DFT results

SnVSe<sub>2</sub>S<sub>2</sub> [P3m1, No. 156], -4.5% uniaxial strain along [1-100]; PBE+D3(BJ); lattice constant a: 3.452 Å; lattice constant c: 11.69 Å; density: 5.234 g/cm³; mean distance to the nearest neighbour: 2.483 Å; shortest distance from V to its first shell of neighbours: 2.352 Å; longest distance from V to its first shell of neighbours: 2.570 Å
roquesite (InCuS<sub>2</sub>); DFT-PBEsol; lattice constant a: 5.488 Å; lattice constant c: 11.06 Å; density: 4.837 g/cm³; mean distance to the nearest neighbour: 2.337 Å; shortest distance from In to its first shell of neighbours: 2.484 Å; longest distance from In to its first shell of neighbours: 2.484 Å; vs measured: a = 5.528, c = 11.08 Å (chalcopyrite, 298 K), density = 4.74 g/cm³ (roquesite, X-ray density)
HfSnSiO<sub>6</sub> [P2, No. 3], +2% biaxial strain in the (001) plane; DFT-PBE; lattice constant a: 5.747 Å; lattice constant b: 6.483 Å; lattice constant c: 5.650 Å; density: 3.752 g/cm³; mean distance to the nearest neighbour: 1.774 Å; shortest distance from Hf to its first shell of neighbours: 1.941 Å
Ti<sub>2</sub>ZrSi<sub>2</sub>Ge [Cmmm, No. 65], +1.5% uniaxial strain along [100]; DFT-PBE; lattice constant a: 3.815 Å; lattice constant b: 4.555 Å; lattice constant c: 11.33 Å; density: 5.327 g/cm³; mean distance to the nearest neighbour: 2.640 Å; shortest distance from Si to its first shell of neighbours: 2.596 Å
Ni<sub>3</sub>PtGe<sub>2</sub>Si<sub>2</sub> [Pm, No. 6], +1.5% biaxial strain in the (001) plane; DFT-PBEsol; lattice constant a: 5.400 Å; lattice constant b: 3.508 Å; lattice constant c: 5.679 Å; density: 8.839 g/cm³; mean distance to the nearest neighbour: 2.333 Å; shortest distance from Si to its first shell of neighbours: 2.242 Å
AlCuPt<sub>2</sub> [P4/mmm, No. 123]; DFT (LDA); lattice constant a: 3.925 Å; lattice constant c: 3.473 Å; density: 14.91 g/cm³; mean distance to the nearest neighbour: 2.621 Å; shortest distance from Pt to its first shell of neighbours: 2.621 Å; longest distance from Pt to its first shell of neighbours: 2.776 Å
Co<sub>3</sub>Rh [P-6m2, No. 187]; DFT-PBE; lattice constant a: 2.591 Å; lattice constant c: 8.197 Å; density: 9.743 g/cm³; mean distance to the nearest neighbour: 2.498 Å
Ni2Ge [P63/mmc], at 10 GPa; DFT (r2SCAN); lattice constant a: 3.928 Å; lattice constant c: 4.940 Å; density: 9.562 g/cm³; mean distance to the nearest neighbour: 2.335 Å; vs measured: Ni2Ge (NiAs type, P63/mmc) at ambient pressure: a = 3.95, c = 5.04 Å (composition may deviate from nominal)
SnCuNi<sub>2</sub> [Amm2, No. 38]; DFT-PBE; lattice constant a: 4.294 Å; lattice constant b: 5.359 Å; lattice constant c: 9.350 Å; density: 9.249 g/cm³; mean distance to the nearest neighbour: 2.577 Å; shortest distance from Sn to its first shell of neighbours: 2.637 Å
Cd4SSeTe2 [Pm]; rev-vdW-DF2; lattice constant a: 4.209 Å; lattice constant b: 4.185 Å; lattice constant c: 11.56 Å; density: 6.653 g/cm³; mean distance to the nearest neighbour: 2.762 Å; β of the conventional cell: 90.02 °
GeSi<sub>3</sub>O<sub>8</sub> [C2, No. 5], -1% uniaxial strain along [010]; DFT-PBEsol; lattice constant a: 7.122 Å; lattice constant b: 7.039 Å; lattice constant c: 7.007 Å; density: 2.693 g/cm³; mean distance to the nearest neighbour: 1.634 Å; shortest distance from Ge to its first shell of neighbours: 1.741 Å
CrSSe [P2/m, No. 10]; rev-vdW-DF2 (remark: doubtful); lattice constant a: 5.417 Å; lattice constant b: 3.130 Å; lattice constant c: 6.145 Å; density: 5.198 g/cm³; mean distance to the nearest neighbour: 2.343 Å; β of the conventional cell: 91.69 °
Li4V3Cr5O16 [Cm]; PBE+U; lattice constant a: 10.11 Å; lattice constant b: 5.940 Å; lattice constant c: 9.555 Å; β of the conventional cell: 91.00 °
ScNaO<sub>2</sub> [I4<sub>1</sub>/amd, No. 141], at 6 GPa; DFT-PBEsol; lattice constant a: 4.338 Å; lattice constant c: 9.142 Å; density: 3.860 g/cm³; mean distance to the nearest neighbour: 2.096 Å; shortest distance from O to its first shell of neighbours: 2.068 Å; longest distance from O to its first shell of neighbours: 2.180 Å
In<sub>8</sub>Te<sub>2</sub>Se<sub>3</sub>S<sub>3</sub> [Pm, No. 6], +1% biaxial strain in the (001) plane; PBE+D3(BJ); lattice constant a: 7.039 Å; lattice constant b: 4.081 Å; lattice constant c: 16.64 Å; density: 5.234 g/cm³; mean distance to the nearest neighbour: 2.623 Å; shortest distance from S to its first shell of neighbours: 2.537 Å
Ni<sub>3</sub>PdGeSi<sub>3</sub> [Pm, No. 6], -1% biaxial strain in the (100) plane; DFT (r2SCAN); lattice constant a: 5.345 Å; lattice constant b: 3.345 Å; lattice constant c: 5.751 Å; density: 7.097 g/cm³; mean distance to the nearest neighbour: 2.302 Å; shortest distance from Ge to its first shell of neighbours: 2.385 Å
Ti<sub>3</sub>PbSr<sub>2</sub>O<sub>9</sub> [P4/mmm, No. 123], at 16 GPa; DFT (r2SCAN); lattice constant a: 3.828 Å; lattice constant c: 11.49 Å; density: 6.606 g/cm³; mean distance to the nearest neighbour: 2.069 Å; shortest distance from Ti to its first shell of neighbours: 1.907 Å; longest distance from Ti to its first shell of neighbours: 1.931 Å
InGa2ScN4 [P3m1], +1% uniaxial strain along [0001]; DFT-PBEsol; lattice constant a: 3.334 Å; lattice constant c: 10.92 Å; density: 5.609 g/cm³; mean distance to the nearest neighbour: 2.004 Å; shortest distance from Ga to its first shell of neighbours: 1.943 Å; longest distance from Ga to its first shell of neighbours: 2.018 Å
ZrPbO<sub>3</sub> [Amm2, No. 38], at 1.5 GPa; DFT-PBEsol; lattice constant a: 4.101 Å; lattice constant b: 5.846 Å; lattice constant c: 5.967 Å; density: 8.042 g/cm³; mean distance to the nearest neighbour: 2.090 Å; shortest distance from Zr to its first shell of neighbours: 2.009 Å; vs measured: ZrPbO3 (Pbam) at ambient pressure: density = 8.3 g/cm³; ZrPbO3 (Amm2): a = 4.134, b = 5.89, c = 5.897 Å (diffraction, on the paper's own axes)
Pt3S2Se4 [C2/m], -0.8% biaxial strain in the (001) plane; PBE+D3(BJ); lattice constant a: 6.366 Å; lattice constant b: 11.03 Å; lattice constant c: 4.883 Å; density: 9.354 g/cm³; mean distance to the nearest neighbour: 2.452 Å; shortest distance from S to its first shell of neighbours: 2.405 Å
MgFeCo4O8 [I-4m2]; PBE+U; lattice constant a: 5.769 Å; lattice constant c: 8.238 Å
NiMg<sub>3</sub>As<sub>2</sub>O<sub>9</sub> [C2/m, No. 12]; PBE+U; lattice constant a: 10.47 Å; lattice constant b: 8.342 Å; lattice constant c: 9.849 Å; β of the conventional cell: 120.0 °
α-AlLiO<sub>2</sub>, +1.6% uniaxial strain along [1-100]; DFT-PBE; lattice constant a: 2.861 Å; lattice constant c: 14.34 Å; density: 3.263 g/cm³; mean distance to the nearest neighbour: 1.977 Å; shortest distance from Al to its first shell of neighbours: 1.930 Å; longest distance from Al to its first shell of neighbours: 1.956 Å; vs measured: unstrained AlLiO2 (α, R-3m): a = 2.799, c = 14.18 Å, density = 3.401 g/cm³
AlGaO<sub>3</sub> [R3c, No. 161]; DFT-PBE; lattice constant a: 4.937 Å; lattice constant c: 13.34 Å; density: 5.120 g/cm³; mean distance to the nearest neighbour: 1.901 Å; shortest distance from Ga to its first shell of neighbours: 1.937 Å; longest distance from Ga to its first shell of neighbours: 2.118 Å